HSE predicts that Te substituting for S in Be2SSe (P-4m2) (1 in 16) has a calculated widest gap in the density of states around E_F of 3.281 eV and a calculated HOMO-LUMO gap of 3.281 eV. PBEsol0 predicts that MoF5 (C2/c) has a calculated widest gap in the density of states around E_F of 3.072 eV, a calculated HOMO-LUMO gap of 2.565 eV and a maximum atom-resolved spin moment of 0.584 μB. HSE gives Al6P5As (C222, #21) a calculated widest gap in the density of states around E_F of 2.150 eV and a calculated HOMO-LUMO gap of 2.150 eV. mTASK gives Hf substituting for La in La2SiBr2 (P-3m1) (1 in 18) a calculated widest gap in the density of states around E_F of 0.877 eV and a calculated HOMO-LUMO gap of 0.000 eV. r2SCAN+rVV10 gives an Ag-on-Bi substitution in tetradymite-type Bi2Se2Te (1/14 substitution) a calculated widest gap in the density of states around E_F of 1.075 eV and a calculated HOMO-LUMO gap of 0.000 eV. Experimentally, undoped Bi2Se2Te (alloy, R-3m) has a band gap of 0.25 eV (ARPES at 10-80 K). PBEsol+D3(BJ) predicts that a Si-on-As substitution (site 2 of 5) in InAl5As5Sb (Pm, #6) (1/20 substitution) has a calculated widest gap in the density of states around E_F of 0.610 eV and a calculated HOMO-LUMO gap of 0.000 eV. HSE predicts that ScAlTa2O8 (P2/m, #10) has a calculated widest gap in the density of states around E_F of 3.451 eV and a calculated HOMO-LUMO gap of 3.451 eV. HSE gives a Mg-on-Li substitution in LiB6C (Amm2, #38) (1/8 substitution) a calculated widest gap in the density of states around E_F of 1.706 eV and a calculated HOMO-LUMO gap of 0.000 eV. HSE predicts that MgPbF6 (R-3, #148) (remark: doubtful) has a calculated widest gap in the density of states around E_F of 5.442 eV. HSE predicts that a neutral Ga vacancy (site 1 of 4) in Ga4AlPSb4 (Imm2) (30-atom cell) has a calculated widest gap in the density of states around E_F of 0.553 eV and a calculated HOMO-LUMO gap of 0.000 eV. DD-r2SCANH+SOC predicts that Ga3AlP2Sb2 (Pmm2) has a calculated widest gap in the density of states around E_F of 0.810 eV and a calculated HOMO-LUMO gap of 0.810 eV. r²SCAN gives a Mn-on-Ge substitution in ilmenite-type zinc metagermanate (R-3, #148) (1/8 substitution) a calculated widest gap in the density of states around E_F of 3.017 eV and a calculated HOMO-LUMO gap of 3.017 eV. GW (G₀W₀@r2SCAN) predicts that Ru substituting for Si in Si2N2O (Cmc21) (6.25% Ru) has a calculated widest gap in the density of states around E_F of 3.278 eV and a calculated HOMO-LUMO gap of 3.278 eV. HISS gives a neutral vacant O site in RaFeTeO6 (P312, #149) (cell size N_atoms = 27) a calculated widest gap in the density of states around E_F of 1.816 eV, a calculated HOMO-LUMO gap of 1.816 eV, a net spin magnetic moment per cell of 8 μB and a maximum atom-resolved spin moment of 3.318 μB. HSE gives a Si-on-Sb substitution in Na2BiSbTe4 (P2/m, #10) (1/4 substitution) a calculated widest gap in the density of states around E_F of 0.547 eV, a calculated HOMO-LUMO gap of 0.298 eV, a net spin magnetic moment per cell of 1 μB and a maximum atom-resolved spin moment of 0.184 μB. HSE gives a Ca-on-Y substitution in YAlO2S (P4mm, #99) (x_Ca = 25%) a calculated widest gap in the density of states around E_F of 4.571 eV and a calculated HOMO-LUMO gap of 0.000 eV.